{"formula": "CrWB8", "sg": "Pmn2_1", "case": "2 + 2 superlattice", "xc": "r²SCAN+rVV10", "electronic density of states near the Fermi level (within about 0.4 eV) [states/eV per atom]": 0.111}
{"formula": "TiNbNi2Cu2", "sg": "P-3m1", "xc": "rev-vdW-DF2", "electronic density of states near the Fermi level (within about 0.4 eV) [states/eV per atom]": 0.903}
{"formula": "1T-niobium disulphide", "sg": "P-3m1", "xc": "DFT-LDA", "electronic density of states near the Fermi level (within about 0.4 eV) [states/eV per atom]": 0.531}
{"formula": "MgCo2In", "sg": "P4/mmm", "xc": "TM", "electronic density of states near the Fermi level (within about 0.4 eV) [states/eV per atom]": 1.008}
{"formula": "TiZnGa", "sg": "P6_3/mmc", "xc": "HSE06 hybrid DFT", "electronic density of states near the Fermi level (within about 0.4 eV) [states/eV per atom]": 0.295, "Voigt–Reuss–Hill shear modulus [GPa]": 84.70, "aggregate Young's modulus Y (VRH) [GPa]": 206.1, "single-crystal elastic constant C11 [GPa]": 237.4, "single-crystal elastic constant C12 [GPa]": 81.98, "single-crystal elastic constant C13 [GPa]": 58.09}
{"formula": "VTe2", "sg": "P-3m1", "xc": "rVV10", "electronic density of states near the Fermi level (within about 0.4 eV) [states/eV per atom]": 0.874, "DOS spin polarization near E_F [%]": 62.98, "Voigt–Reuss–Hill shear modulus [GPa]": 9.32, "aggregate Young's modulus Y (VRH) [GPa]": 25.72, "single-crystal elastic constant C11 [GPa]": 53.76, "single-crystal elastic constant C12 [GPa]": 43.21}
{"formula": "MnCo2", "sg": "Fd-3m", "xc": "DFT (PBEsol)", "electronic density of states near the Fermi level (within about 0.4 eV) [states/eV per atom]": 1.106, "DOS spin polarization near E_F [%]": -38.12, "maximum local spin moment [Bohr magnetons]": 3.258}
{"formula": "MnRuAs2P2", "sg": "P2/m", "case": "1 + 1 superlattice", "xc": "DFT-LDA", "electronic density of states near the Fermi level (within about 0.4 eV) [states/eV per atom]": 0.395, "DOS spin polarization near E_F [%]": -54.02, "maximum local spin moment [Bohr magnetons]": 1.038}
{"formula": "YCu3AsP", "sg": "P3m1", "case": "1 + 1 superlattice", "xc": "SCAN+rVV10", "remark": "doubtful: the cell may not be fully relaxed", "electronic density of states near the Fermi level (within about 0.4 eV) [states/eV per atom]": 0.097}
{"formula": "BaSrMg6Ag4", "sg": "Pmma", "case": "2 + 2 superlattice", "xc": "r2SCAN meta-GGA", "electronic density of states near the Fermi level (within about 0.4 eV) [states/eV per atom]": 0.516}
{"formula": "Y2PtAl", "sg": "Amm2", "xc": "DFT-LDA", "electronic density of states near the Fermi level (within about 0.4 eV) [states/eV per atom]": 0.960}
{"formula": "Y3ZrIr2Rh2", "sg": "P4mm", "case": "2 + 2 superlattice", "xc": "r2SCAN meta-GGA", "electronic density of states near the Fermi level (within about 0.4 eV) [states/eV per atom]": 0.489}
{"formula": "YbNi2As2", "sg": "I4/mmm", "xc": "DFT-LDA", "electronic density of states near the Fermi level (within about 0.4 eV) [states/eV per atom]": 0.574}
{"formula": "TiPtSi2", "sg": "Cmcm", "xc": "HSEsol", "electronic density of states near the Fermi level (within about 0.4 eV) [states/eV per atom]": 0.217}
{"formula": "GeSe2 (germanium(IV) selenide)", "sg": "P4_2/nmc", "xc": "DFT-LDA", "electronic density of states near the Fermi level (within about 0.4 eV) [states/eV per atom]": 0.188}
{"formula": "CoInSn", "sg": "P4/mbm", "case": "1 + 1 superlattice", "xc": "DFT (PBEsol)", "electronic density of states near the Fermi level (within about 0.4 eV) [states/eV per atom]": 0.744, "Voigt–Reuss–Hill shear modulus [GPa]": 52.39, "aggregate Young's modulus Y (VRH) [GPa]": 133.0, "polycrystalline Poisson's ratio ν (Hill average)": 0.270, "longitudinal wave velocity of the polycrystalline aggregate [km s⁻¹]": 4.283, "S-wave velocity of the polycrystalline material [km s⁻¹]": 2.406}
{"formula": "Hf2Sn", "sg": "I4/mcm", "xc": "r2SCAN meta-GGA", "electronic density of states near the Fermi level (within about 0.4 eV) [states/eV per atom]": 0.393}
{"formula": "Pt6AgAu", "sg": "P4/mmm", "case": "1 + 1 superlattice", "xc": "LAK", "electronic density of states near the Fermi level (within about 0.4 eV) [states/eV per atom]": 0.917}
{"formula": "Pt2B", "sg": "Pnnm", "xc": "r2SCAN meta-GGA", "electronic density of states near the Fermi level (within about 0.4 eV) [states/eV per atom]": 0.269, "Voigt–Reuss–Hill shear modulus [GPa]": 65.16, "aggregate Young's modulus Y (VRH) [GPa]": 179.3, "polycrystalline Poisson's ratio ν (Hill average)": 0.376, "longitudinal wave velocity of the polycrystalline aggregate [km s⁻¹]": 4.395, "S-wave velocity of the polycrystalline material [km s⁻¹]": 1.960}
{"formula": "La2Co2Si3Ge3", "sg": "Pmm2", "case": "1 + 1 superlattice", "xc": "WC", "electronic density of states near the Fermi level (within about 0.4 eV) [states/eV per atom]": 0.377}
{"formula": "MnB2 (manganese diboride)", "sg": "P6/mmm", "observed": "ordered moment 2.6 μB (for Mn, by neutron diffraction)", "xc": "r2SCAN meta-GGA", "remark": "not the ground state", "electronic density of states near the Fermi level (within about 0.4 eV) [states/eV per atom]": 0.404, "DOS spin polarization near E_F [%]": 46.88, "maximum local spin moment [Bohr magnetons]": 2.943}
{"formula": "InTe (indium(II) telluride)", "sg": "P6_3/mmc", "xc": "SCAN", "electronic density of states near the Fermi level (within about 0.4 eV) [states/eV per atom]": 0.305}
{"formula": "Ti3SnN", "sg": "Cmcm", "xc": "r²SCAN+SOC", "electronic density of states near the Fermi level (within about 0.4 eV) [states/eV per atom]": 0.594}
{"formula": "Cu3AsSe4", "sg": "P-43m", "xc": "r2SCAN meta-GGA", "electronic density of states near the Fermi level (within about 0.4 eV) [states/eV per atom]": 0.434}
{"formula": "TaSeS", "sg": "R3m", "case": "2 + 2 superlattice", "xc": "r²SCAN+D3(BJ)", "electronic density of states near the Fermi level (within about 0.4 eV) [states/eV per atom]": 0.619}
{"formula": "TiGe", "sg": "Pnma", "xc": "DFT-LDA", "electronic density of states near the Fermi level (within about 0.4 eV) [states/eV per atom]": 0.457}
{"formula": "La2Pd4Sb2AsP", "sg": "P-4m2", "case": "1 + 1 superlattice", "xc": "DFT-LDA", "electronic density of states near the Fermi level (within about 0.4 eV) [states/eV per atom]": 0.390}
{"formula": "Sr2Rh", "sg": "Fm-3m", "xc": "DFT (PBEsol)", "electronic density of states near the Fermi level (within about 0.4 eV) [states/eV per atom]": 0.711}
{"formula": "TiNi2Pt2", "sg": "P2/c", "case": "2 + 2 superlattice", "xc": "r²SCAN+rVV10", "electronic density of states near the Fermi level (within about 0.4 eV) [states/eV per atom]": 0.984, "DOS spin polarization near E_F [%]": -32.95, "maximum local spin moment [Bohr magnetons]": 0.952}
{"formula": "HfZrZnN", "sg": "C2/m", "case": "2 + 2 superlattice", "xc": "DFT (PBEsol)", "electronic density of states near the Fermi level (within about 0.4 eV) [states/eV per atom]": 0.429}
{"formula": "NbSeS", "sg": "R3m", "case": "1 + 1 superlattice", "xc": "LDA (VWN)", "electronic density of states near the Fermi level (within about 0.4 eV) [states/eV per atom]": 0.554}
{"formula": "MgZrNi4", "sg": "F-43m", "xc": "HSE06 hybrid DFT", "electronic density of states near the Fermi level (within about 0.4 eV) [states/eV per atom]": 0.439}